{"compound": "Ru₂Ir₄CoCu", "space_group": "C222", "method": "TM", "magnetization M [μB per atom]": 0.19}
{"compound": "Fe3Al", "space_group": "Fm-3m", "system": "+0.75% uniaxial strain along [110]", "method": "DFT-LDA", "magnetization M [μB per atom]": 1.27, "experiment": "unstrained Fe3Al (Fm-3m): saturation moment per atom = 1.3 μB"}
{"compound": "Mn6S3SeTe2", "space_group": "Cm", "method": "DFT (r2SCAN)", "magnetization M [μB per atom]": 2.50}
{"compound": "Na₂HgMnCl₆", "space_group": "R3", "system": "AFM stacking of FM (0001) layers", "method": "v2-sregTM", "magnetization M [μB per atom]": 0.00}
{"compound": "Fe₅Pt₃", "space_group": "I4/mmm", "system": "constrained to the Fe₅Co₃ lattice", "method": "PBEsol+SOC", "magnetization M [μB per atom]": 1.74}
{"compound": "Na₂AuCoO₄", "space_group": "Pm", "method": "DD-r²SCANH", "magnetization M [μB per atom]": 0.00}
{"compound": "LiSc₂OsO₆", "space_group": "P2₁/c", "system": "(001) plane strained biaxially by +1.5%", "method": "DFT (r2SCAN)", "magnetization M [μB per atom]": 0.30}
{"compound": "V₂MoSe₄Te₂", "space_group": "P-6m2", "method": "hybrid DFT (HSE06)", "magnetization M [μB per atom]": 0.23}
{"compound": "TiCo7", "space_group": "Fm-3m", "method": "DFT (PBEsol)", "magnetization M [μB per atom]": 1.03}
{"compound": "TiFeCoSi", "space_group": "F-43m", "method": "DFT (r2SCAN)", "magnetization M [μB per atom]": 0.25, "experiment": "saturation moment per atom = 0.3108 μB (magnetometry)"}
{"compound": "RbPrS2", "space_group": "R-3m", "system": "-0.75% biaxial strain in the (0001) plane", "method": "DFT (PBEsol)", "magnetization M [μB per atom]": 0.50}
{"compound": "CrB2", "space_group": "Cmmm", "system": "spins up-down-up-down", "method": "DFT (PBEsol)", "magnetization M [μB per atom]": 0.00}
{"compound": "Fe₅Zn", "space_group": "Cmmm", "method": "hybrid DFT (HSE06)", "magnetization M [μB per atom]": 2.37}
{"compound": "PuCo₂Si₂", "space_group": "Fmmm", "system": "under uniaxial strain of +2.25% in the [100] direction", "method": "DFT (PBEsol)", "magnetization M [μB per atom]": 0.00}
{"compound": "CsNaMnCl₄Br₂", "space_group": "I-4m2", "method": "hybrid DFT (HSE06)", "magnetization M [μB per atom]": 0.33}
{"compound": "Co₅PtCu", "space_group": "I4mm", "system": "under +2.25% shear between [110] and [001]", "method": "DFT (PBEsol)", "magnetization M [μB per atom]": 1.22}